DFT results

D03-ordered AlFe₃ by LDA (VWN) => magnetization M 1.4 μB per atom; vs expt.: saturation moment per atom 1.3 μB
Pt₃V in I4/mmm, lattice parameters set to VAg₃ values by DFT (r2SCAN) => magnetization M 0.3 μB per atom; vs expt.: unstrained Pt3V (I4/mmm): saturation moment per atom 0.025 μB (4.2 K, high-field magnetization to 150 kOe)
CuS2C2O6H6 in P-1 by mBEEF => magnetization M 0.1 μB per atom
Ba2CoB2O6 in R-3m, +2.4% biaxial strain in the (0001) plane by DFT (PBEsol) => magnetization M 0.3 μB per atom
VZr₂HfN₄ in Cm, uniaxial [100] strain of +0.75% by DFT (PBEsol) => magnetization M 0.0 μB per atom
NiCs₃O₂ in P4₂/mnm by N12-SX => magnetization M 0.2 μB per atom
Rh₂MnTi in P4/mmm, lattice parameters set to ScMnRh₂ values by DFT (PBEsol) => magnetization M 1.2 μB per atom
NiAg2Mn2O6 in R3, at 2 GPa by AM05 => magnetization M 0.2 μB per atom
B20 MnSi, +1% equibiaxial strain in (110) by DFT (PBEsol) => magnetization M 0.5 μB per atom; vs expt.: unstrained MnSi (cubic B20, P213): saturation moment per atom 0.2 μB (single crystal, SQUID magnetometry)
InCu₄Co in F-43m, -0.8% equibiaxial strain in (001) by mBEEF (remark: doubtful: the cells may be in different spin or electronic states, so their differences needn't come from the stated change) => magnetization M 0.3 μB per atom
CoPb₂PO₆ in Fm-3m by DFT (r2SCAN) => magnetization M 0.4 μB per atom
Pd₇Pt₃Fe₂ in C2/m, [010], [100] shear strain component = +5.4% by PBEsol+SOC => magnetization M 0.7 μB per atom
Cr₂V₃C₂N₃ in R3m by DFT (r2SCAN) (remark: doubtful) => magnetization M 0.4 μB per atom
Al₃PtFe₂ in P4/mmm, uniaxial [100] strain of -1% by DFT (PBEsol) => magnetization M 0.1 μB per atom
FeCaSrBaO₆ in I-4m2 by r2SCAN+rVV10 => magnetization M 0.4 μB per atom
FeTa₄Hf in C2/m by r2SCAN+rVV10 => magnetization M 0.1 μB per atom
RhPd₂Fe in I-4m2 by DFT (r2SCAN) => magnetization M 1.2 μB per atom
FePtPdCu in F-43m by DFT (r2SCAN) => magnetization M 1.0 μB per atom
Fe3Ni in Immm, at 2 GPa by DFT (PBEsol) => magnetization M 2.1 μB per atom
U2RhC2 in I4/mmm by PBEsol+SOC (remark: doubtful) => magnetization M 0.2 μB per atom
PtNO₂F₆ in Cmmm by rev-vdW-DF2 => magnetization M 0.1 μB per atom
HfMoSn2Se8 in C2/m by hybrid DFT (HSE06) => magnetization M 0.2 μB per atom
CoNi in Pnma by DFT (PBEsol) => magnetization M 1.2 μB per atom; vs expt.: CoNi (Fm-3m): saturation moment per atom 1.2 μB (extrapolated to 0 K and infinite field, magnetic induction)
HfCrCN in Imma by HSE12s => magnetization M 0.7 μB per atom